DFT results

AgTaO3 (space group P-62m) was studied in DFT-r2SCAN, where its density equals 7.81 g/cm³, its energy above competing phases equals 26 meV/atom and its cohesive energy equals 6.08 eV/atom. Experiment gives AgTaO3 (perovskite type) a density of 9.244 g/cm³ (X-ray cell volume).
Y2ZnTiO6 (space group Pmmn) was studied in r2SCAN+U, where its magnetic moment equals 0.00 μB per atom.
Sr3Fe2O5Cl2 (space group I4/mmm) was studied in DFT-PBE, where its magnetic moment equals 0.00 μB per atom.
Cs3CuF6 (space group Fm-3m) was studied in DFT-PBE, where its lead of parallel spins over the best other order equals -6 meV per magnetic atom.
Within DFT (LDA), ThAl4C4 (space group I4/m) is found to have a formation energy of -0.25 eV per atom.
MnF2 (space group P21/c) was studied in r2SCAN+U, where its volume equals 12.2 Å³ per atom. Experimentally, MnF2 (P42/mnm) has a volume of 13.11 Å³/atom (diffraction).
TlAlF4 (space group I4/mcm) was studied in an optimally tuned hybrid (PBE-based, with a spin-orbit correction), where its theoretical excess of the least direct gap over the band gap, by the optimally tuned hybrid equals 0.14 eV.
Tl2CdO2 (space group P-3m1) was studied in r2SCAN+rVV10, where its formation energy equals -0.93 eV per atom.
CoIrGe2 (space group P21/m) (no spin) was studied in DFT-r2SCAN, where its volume equals 14.3 Å³ per atom.
V2H(PO4) (space group I41/amd) was studied in r2SCAN+rVV10, where its density equals 3.74 g/cm³, its energy above competing phases equals 127 meV/atom and its cohesive energy equals 5.42 eV/atom.
NaMnF3 (space group I4/mcm) was studied in r2SCAN+U, where its volume equals 13.3 Å³ per atom. Experiment gives NaMnF3 (Pnma) a volume of 12.76 Å³/atom (diffraction).
Within DFT-r2SCAN, YbPdGa2 (space group Cmcm) is found to have a formation energy of -0.77 eV per atom.
Within r2SCAN+D4, TiNbO4 (space group C2/m) is found to have a density of 5.14 g/cm³ and an energy above competing phases of 18 meV/atom.
EuWO4Cl (space group P-1) was studied in DFT-r2SCAN, where its density equals 5.62 g/cm³ and its cohesive energy equals 5.85 eV/atom.
Within DFT-PBE, Zr2Pt2InSb (space group I-42d) is found to have a density of 10.18 g/cm³, an energy above competing phases of -121 meV/atom and a cohesive energy of 5.70 eV/atom.
Zn7Ga11Sn7P25 (space group P1) was studied in DFT-HSE06, where its theoretical band gap equals 1.97 eV.
CaSnF6 (space group Cmcm) was studied in DFT-r2SCAN, where its volume equals 20.5 Å³ per atom.
Cd2B2O5 (space group P-1) was studied in TASK, where its theoretical band gap equals 4.49 eV.
LiTi3O5 (space group Cm) was studied in DFT-r2SCAN, where its formation energy equals -3.01 eV per atom.
Within DFT (LDA), Nb2InC MAX phase is found to have a density of 8.56 g/cm³ and a states at Fermi level of 0.43 per eV per atom. Measurements on Nb2InC (P63/mmc) find a density of 8.3 g/cm³ (theoretical density from lattice parameters).
La2ThPt3Ge3 (space group Amm2) was studied in DFT-r2SCAN, where its formation energy equals -1.18 eV per atom.
LiH6AsO6 (space group Pc) was studied in r2SCAN+rVV10, where its magnetic moment equals 0.00 μB per atom.
RaCdSiTe4 (space group I-4) was studied in HSE06+D3, where its magnetic moment equals 0.00 μB per atom.
LuAlO3 (space group R-3) was studied in DFT-HSE06, where its formation energy equals -3.42 eV per atom.